DFT results

1. CsLi3O2 (P-3m1): DFT-PBE theoretical smallest direct gap 2.131 eV
2. Fe2PCl (P-4m2): PET-OMat-S (machine-learned potential) elastic tensor component C11 73.38 GPa, elastic tensor component C12 -1.43 GPa, elastic tensor component C13 0.46 GPa, elastic tensor component C33 210.2 GPa, elastic tensor component C44 24.77 GPa
3. Pt3NiV2Si2 (Pm): DFT-PBE E_form -0.49 eV per atom
4. Pd3Co3GeSi2 (P-6), no spin: DFT-r2SCAN (remark: doubtful: it includes the strain energy of another functional's geometry) total energy with respect to the ferromagnetically initialised solution 218.2 meV per Co atom
5. CdGa2O4 (I-4), at a pressure of 4 GPa: DFT-PBEsol theoretical smallest direct gap 1.764 eV [experiment: CdGa2O4 (Fd-3m) at ambient pressure: band gap = 3.5 eV (powder, diffuse reflectance)]
6. Mn2SSe (P-6m2), +2% uniaxial deformation along [1-100], cell otherwise fixed: DFT-PBE maximum atom-resolved spin moment 3.636 Bohr magnetons
7. Eu2HgAl (Fm-3m): DFT (LDA) magnetic moment per atom 3.61 Bohr magnetons per atom
8. Sn3Ge5C2 (Imm2): DFT-PBE volume per atom 21.9 Å3/atom